CsNb2HO5 (space group Pna21) by a learned potential, harmonic, on a structure that the potential relaxed and DFT didn't -> MLIP-predicted lowest ω<sub>opt</sub>(Γ) (< 0 if imaginary) 32 cm⁻¹, highest Γ-point phonon frequency without LO-TO splitting (machine-learning potential) 1464 cm⁻¹, lowest phonon frequency at cell-doubling wavevectors from a machine-learning potential (negative if imaginary) 30 cm⁻¹, MLIP minimum phonon frequency ω<sub>min</sub> (negative if imaginary, otherwise 0) 0 cm⁻¹, MLIP maximum phonon frequency 1519 cm⁻¹, average phonon frequency from a machine-learning interatomic potential 408 cm⁻¹
CuSnTaS<sub>5</sub> (space group P2<sub>1</sub>/m) by PET-MAD, harmonic, on a structure that the potential relaxed and DFT didn't -> MLIP-predicted lowest ω<sub>opt</sub>(Γ) (< 0 if imaginary) 31 cm⁻¹, highest Γ-point phonon frequency without LO-TO splitting (machine-learning potential) 368 cm⁻¹, lowest phonon frequency at cell-doubling wavevectors from a machine-learning potential (negative if imaginary) 13 cm⁻¹, MLIP minimum phonon frequency ω<sub>min</sub> (negative if imaginary, otherwise 0) 0 cm⁻¹, MLIP maximum phonon frequency 368 cm⁻¹, average phonon frequency from a machine-learning interatomic potential 207 cm⁻¹
CsZr<sub>3</sub>RuSb<sub>3</sub> (space group P6<sub>3</sub>/m) by a learned potential, harmonic, on a structure that the potential relaxed and DFT didn't -> MLIP-predicted lowest ω<sub>opt</sub>(Γ) (< 0 if imaginary) -84 cm⁻¹, highest Γ-point phonon frequency without LO-TO splitting (machine-learning potential) 255 cm⁻¹, lowest phonon frequency at cell-doubling wavevectors from a machine-learning potential (negative if imaginary) -82 cm⁻¹, MLIP minimum phonon frequency ω<sub>min</sub> (negative if imaginary, otherwise 0) -87 cm⁻¹, MLIP maximum phonon frequency 256 cm⁻¹
NbFeP (space group Pnma) by a learned potential, harmonic, on a structure that the potential relaxed and DFT didn't -> MLIP-predicted lowest ω<sub>opt</sub>(Γ) (< 0 if imaginary) 148 cm⁻¹, highest Γ-point phonon frequency without LO-TO splitting (machine-learning potential) 442 cm⁻¹, lowest phonon frequency at cell-doubling wavevectors from a machine-learning potential (negative if imaginary) 102 cm⁻¹, MLIP minimum phonon frequency ω<sub>min</sub> (negative if imaginary, otherwise 0) 0 cm⁻¹, MLIP maximum phonon frequency 444 cm⁻¹, average phonon frequency from a machine-learning interatomic potential 275 cm⁻¹
LaPt<sub>4</sub>Au (space group Cmmm), element: La by PET-MAD, harmonic (on a structure that the potential relaxed and DFT didn't) -> MLIP-predicted lowest ω<sub>opt</sub>(Γ) (< 0 if imaginary) 38 cm⁻¹, highest Γ-point phonon frequency without LO-TO splitting (machine-learning potential) 207 cm⁻¹, lowest phonon frequency at cell-doubling wavevectors from a machine-learning potential (negative if imaginary) 18 cm⁻¹, MLIP minimum phonon frequency ω<sub>min</sub> (negative if imaginary, otherwise 0) 0 cm⁻¹, MLIP maximum phonon frequency 225 cm⁻¹, average phonon frequency from a machine-learning interatomic potential 102 cm⁻¹
CaAl (space group Pm-3m) by a learned potential, harmonic, on a structure that the potential relaxed and DFT didn't -> MLIP-predicted lowest ω<sub>opt</sub>(Γ) (< 0 if imaginary) 235 cm⁻¹, highest Γ-point phonon frequency without LO-TO splitting (machine-learning potential) 235 cm⁻¹, lowest phonon frequency at cell-doubling wavevectors from a machine-learning potential (negative if imaginary) 44 cm⁻¹, MLIP minimum phonon frequency ω<sub>min</sub> (negative if imaginary, otherwise 0) 0 cm⁻¹, MLIP maximum phonon frequency 250 cm⁻¹, average phonon frequency from a machine-learning interatomic potential 168 cm⁻¹
CaTaWH6 (space group I4mm), element: H by PET-MAD, harmonic (on a structure that the potential relaxed and DFT didn't) -> MLIP-predicted lowest ω<sub>opt</sub>(Γ) (< 0 if imaginary) 135 cm⁻¹, highest Γ-point phonon frequency without LO-TO splitting (machine-learning potential) 1458 cm⁻¹, lowest phonon frequency at cell-doubling wavevectors from a machine-learning potential (negative if imaginary) 48 cm⁻¹, MLIP minimum phonon frequency ω<sub>min</sub> (negative if imaginary, otherwise 0) 0 cm⁻¹, MLIP maximum phonon frequency 1471 cm⁻¹, average phonon frequency from a machine-learning interatomic potential 856 cm⁻¹
BeZr<sub>2</sub>Te<sub>2</sub> (space group I4/mmm) by PET-MAD, harmonic (on a structure that the potential relaxed and DFT didn't) -> MLIP-predicted lowest ω<sub>opt</sub>(Γ) (< 0 if imaginary) 23 cm⁻¹, highest Γ-point phonon frequency without LO-TO splitting (machine-learning potential) 311 cm⁻¹, lowest phonon frequency at cell-doubling wavevectors from a machine-learning potential (negative if imaginary) 8 cm⁻¹, MLIP minimum phonon frequency ω<sub>min</sub> (negative if imaginary, otherwise 0) 0 cm⁻¹, MLIP maximum phonon frequency 326 cm⁻¹, average phonon frequency from a machine-learning interatomic potential 160 cm⁻¹
Ca<sub>6</sub>BiAsN<sub>2</sub> (space group P4/mmm) by a learned potential, harmonic, on a structure that the potential relaxed and DFT didn't -> MLIP-predicted lowest ω<sub>opt</sub>(Γ) (< 0 if imaginary) 38 cm⁻¹, highest Γ-point phonon frequency without LO-TO splitting (machine-learning potential) 432 cm⁻¹, lowest phonon frequency at cell-doubling wavevectors from a machine-learning potential (negative if imaginary) 4 cm⁻¹, MLIP minimum phonon frequency ω<sub>min</sub> (negative if imaginary, otherwise 0) 0 cm⁻¹, MLIP maximum phonon frequency 495 cm⁻¹, average phonon frequency from a machine-learning interatomic potential 212 cm⁻¹
MgPt<sub>2</sub>Be (space group P4/mmm), element: Pt by a learned potential, harmonic, on a structure that the potential relaxed and DFT didn't -> MLIP-predicted lowest ω<sub>opt</sub>(Γ) (< 0 if imaginary) 71 cm⁻¹, highest Γ-point phonon frequency without LO-TO splitting (machine-learning potential) 436 cm⁻¹, lowest phonon frequency at cell-doubling wavevectors from a machine-learning potential (negative if imaginary) 53 cm⁻¹, MLIP minimum phonon frequency ω<sub>min</sub> (negative if imaginary, otherwise 0) 0 cm⁻¹, MLIP maximum phonon frequency 443 cm⁻¹, average phonon frequency from a machine-learning interatomic potential 227 cm⁻¹
Sr<sub>2</sub>Si (space group Fm-3m), element: Sr by a learned potential, harmonic, on a structure that the potential relaxed and DFT didn't -> MLIP-predicted lowest ω<sub>opt</sub>(Γ) (< 0 if imaginary) 124 cm⁻¹, highest Γ-point phonon frequency without LO-TO splitting (machine-learning potential) 186 cm⁻¹, lowest phonon frequency at cell-doubling wavevectors from a machine-learning potential (negative if imaginary) 42 cm⁻¹, MLIP minimum phonon frequency ω<sub>min</sub> (negative if imaginary, otherwise 0) 0 cm⁻¹, MLIP maximum phonon frequency 236 cm⁻¹, average phonon frequency from a machine-learning interatomic potential 128 cm⁻¹
LiScSe2 (space group P3m1), element: Li by PET-MAD, harmonic (on a structure that the potential relaxed and DFT didn't) -> MLIP-predicted lowest ω<sub>opt</sub>(Γ) (< 0 if imaginary) 110 cm⁻¹, highest Γ-point phonon frequency without LO-TO splitting (machine-learning potential) 372 cm⁻¹, lowest phonon frequency at cell-doubling wavevectors from a machine-learning potential (negative if imaginary) 14 cm⁻¹, MLIP minimum phonon frequency ω<sub>min</sub> (negative if imaginary, otherwise 0) 0 cm⁻¹, MLIP maximum phonon frequency 423 cm⁻¹, average phonon frequency from a machine-learning interatomic potential 188 cm⁻¹
MgTa2O6 (space group P42/mnm) by a learned potential, harmonic, on a structure that the potential relaxed and DFT didn't -> MLIP-predicted lowest ω<sub>opt</sub>(Γ) (< 0 if imaginary) -21 cm⁻¹, highest Γ-point phonon frequency without LO-TO splitting (machine-learning potential) 905 cm⁻¹, lowest phonon frequency at cell-doubling wavevectors from a machine-learning potential (negative if imaginary) -26 cm⁻¹, MLIP minimum phonon frequency ω<sub>min</sub> (negative if imaginary, otherwise 0) -26 cm⁻¹, MLIP maximum phonon frequency 914 cm⁻¹
Ti<sub>4</sub>N<sub>5</sub> (space group I4/m) by a learned potential, harmonic, on a structure that the potential relaxed and DFT didn't -> MLIP-predicted lowest ω<sub>opt</sub>(Γ) (< 0 if imaginary) 131 cm⁻¹, highest Γ-point phonon frequency without LO-TO splitting (machine-learning potential) 643 cm⁻¹, lowest phonon frequency at cell-doubling wavevectors from a machine-learning potential (negative if imaginary) 102 cm⁻¹, MLIP minimum phonon frequency ω<sub>min</sub> (negative if imaginary, otherwise 0) 0 cm⁻¹, MLIP maximum phonon frequency 720 cm⁻¹, average phonon frequency from a machine-learning interatomic potential 414 cm⁻¹
Cd(IO<sub>3</sub>)<sub>2</sub> (space group P2<sub>1</sub>) by a learned potential, harmonic, on a structure that the potential relaxed and DFT didn't -> MLIP-predicted lowest ω<sub>opt</sub>(Γ) (< 0 if imaginary) 57 cm⁻¹, highest Γ-point phonon frequency without LO-TO splitting (machine-learning potential) 855 cm⁻¹, lowest phonon frequency at cell-doubling wavevectors from a machine-learning potential (negative if imaginary) 34 cm⁻¹, MLIP minimum phonon frequency ω<sub>min</sub> (negative if imaginary, otherwise 0) 0 cm⁻¹, MLIP maximum phonon frequency 872 cm⁻¹, average phonon frequency from a machine-learning interatomic potential 338 cm⁻¹ [experiment: Cd(IO3)2 (P212121): highest zone-centre phonon = 813 cm⁻¹ (powder, 35 K, infrared absorbance)]
tetragonal Mo2TcB2 (space group P4/mbm) by a learned potential, harmonic, on a structure that the potential relaxed and DFT didn't -> MLIP-predicted lowest ω<sub>opt</sub>(Γ) (< 0 if imaginary) 145 cm⁻¹, highest Γ-point phonon frequency without LO-TO splitting (machine-learning potential) 596 cm⁻¹, lowest phonon frequency at cell-doubling wavevectors from a machine-learning potential (negative if imaginary) -34 cm⁻¹, MLIP minimum phonon frequency ω<sub>min</sub> (negative if imaginary, otherwise 0) -34 cm⁻¹, MLIP maximum phonon frequency 615 cm⁻¹
Ca<sub>2</sub>SiO<sub>4</sub> (space group Pna2<sub>1</sub>) by a learned potential, harmonic, on a structure that the potential relaxed and DFT didn't -> MLIP-predicted lowest ω<sub>opt</sub>(Γ) (< 0 if imaginary) 81 cm⁻¹, highest Γ-point phonon frequency without LO-TO splitting (machine-learning potential) 1045 cm⁻¹, lowest phonon frequency at cell-doubling wavevectors from a machine-learning potential (negative if imaginary) 47 cm⁻¹, MLIP maximum phonon frequency 1074 cm⁻¹, average phonon frequency from a machine-learning interatomic potential 414 cm⁻¹, first phononic band gap edge ratio from a machine-learned interatomic potential (upper/lower, 1 when there is no gap) 1.1
Li<sub>2</sub>NiIrH<sub>6</sub> (space group Fm-3m), element: H by a learned potential, harmonic, on a structure that the potential relaxed and DFT didn't -> MLIP-predicted lowest ω<sub>opt</sub>(Γ) (< 0 if imaginary) -195 cm⁻¹, highest Γ-point phonon frequency without LO-TO splitting (machine-learning potential) 2152 cm⁻¹, lowest phonon frequency at cell-doubling wavevectors from a machine-learning potential (negative if imaginary) -185 cm⁻¹, MLIP minimum phonon frequency ω<sub>min</sub> (negative if imaginary, otherwise 0) -195 cm⁻¹, MLIP maximum phonon frequency 2153 cm⁻¹
KIO<sub>3</sub> (space group P2<sub>1</sub>2<sub>1</sub>2<sub>1</sub>) by a learned potential, harmonic, on a structure that the potential relaxed and DFT didn't -> MLIP-predicted lowest ω<sub>opt</sub>(Γ) (< 0 if imaginary) 51 cm⁻¹, highest Γ-point phonon frequency without LO-TO splitting (machine-learning potential) 819 cm⁻¹, lowest phonon frequency at cell-doubling wavevectors from a machine-learning potential (negative if imaginary) 34 cm⁻¹, MLIP minimum phonon frequency ω<sub>min</sub> (negative if imaginary, otherwise 0) 0 cm⁻¹, MLIP maximum phonon frequency 844 cm⁻¹, average phonon frequency from a machine-learning interatomic potential 298 cm⁻¹
Li2BeH4 (space group Pc) by a learned potential, harmonic, on a structure that the potential relaxed and DFT didn't -> MLIP-predicted lowest ω<sub>opt</sub>(Γ) (< 0 if imaginary) 158 cm⁻¹, highest Γ-point phonon frequency without LO-TO splitting (machine-learning potential) 1757 cm⁻¹, lowest phonon frequency at cell-doubling wavevectors from a machine-learning potential (negative if imaginary) 64 cm⁻¹, MLIP minimum phonon frequency ω<sub>min</sub> (negative if imaginary, otherwise 0) 0 cm⁻¹, MLIP maximum phonon frequency 1829 cm⁻¹, average phonon frequency from a machine-learning interatomic potential 791 cm⁻¹
RhSb (space group P6<sub>3</sub>/mmc) by PET-OMAD, harmonic (on a structure that the potential relaxed and DFT didn't) -> MLIP-predicted lowest ω<sub>opt</sub>(Γ) (< 0 if imaginary) 112 cm⁻¹, highest Γ-point phonon frequency without LO-TO splitting (machine-learning potential) 226 cm⁻¹, lowest phonon frequency at cell-doubling wavevectors from a machine-learning potential (negative if imaginary) -28 cm⁻¹, MLIP minimum phonon frequency ω<sub>min</sub> (negative if imaginary, otherwise 0) -28 cm⁻¹, MLIP maximum phonon frequency 239 cm⁻¹
La2C3 (space group C2/m) by PET-OMat, harmonic (on a structure that the potential relaxed and DFT didn't) -> MLIP-predicted lowest ω<sub>opt</sub>(Γ) (< 0 if imaginary) 93 cm⁻¹, highest Γ-point phonon frequency without LO-TO splitting (machine-learning potential) 1540 cm⁻¹, lowest phonon frequency at cell-doubling wavevectors from a machine-learning potential (negative if imaginary) 39 cm⁻¹, MLIP minimum phonon frequency ω<sub>min</sub> (negative if imaginary, otherwise 0) 0 cm⁻¹, MLIP maximum phonon frequency 1540 cm⁻¹, average phonon frequency from a machine-learning interatomic potential 366 cm⁻¹
MgClF (space group P4/nmm) by PET-MAD, harmonic (on a structure that the potential relaxed and DFT didn't) -> MLIP-predicted lowest ω<sub>opt</sub>(Γ) (< 0 if imaginary) 81 cm⁻¹, highest Γ-point phonon frequency without LO-TO splitting (machine-learning potential) 485 cm⁻¹, lowest phonon frequency at cell-doubling wavevectors from a machine-learning potential (negative if imaginary) -45 cm⁻¹, MLIP minimum phonon frequency ω<sub>min</sub> (negative if imaginary, otherwise 0) -45 cm⁻¹, MLIP maximum phonon frequency 533 cm⁻¹
LaPd<sub>3</sub>Be<sub>2</sub> (space group P6/mmm) by a learned potential, harmonic, on a structure that the potential relaxed and DFT didn't -> MLIP-predicted lowest ω<sub>opt</sub>(Γ) (< 0 if imaginary) 78 cm⁻¹, highest Γ-point phonon frequency without LO-TO splitting (machine-learning potential) 526 cm⁻¹, lowest phonon frequency at cell-doubling wavevectors from a machine-learning potential (negative if imaginary) 24 cm⁻¹, MLIP minimum phonon frequency ω<sub>min</sub> (negative if imaginary, otherwise 0) 0 cm⁻¹, MLIP maximum phonon frequency 554 cm⁻¹, average phonon frequency from a machine-learning interatomic potential 223 cm⁻¹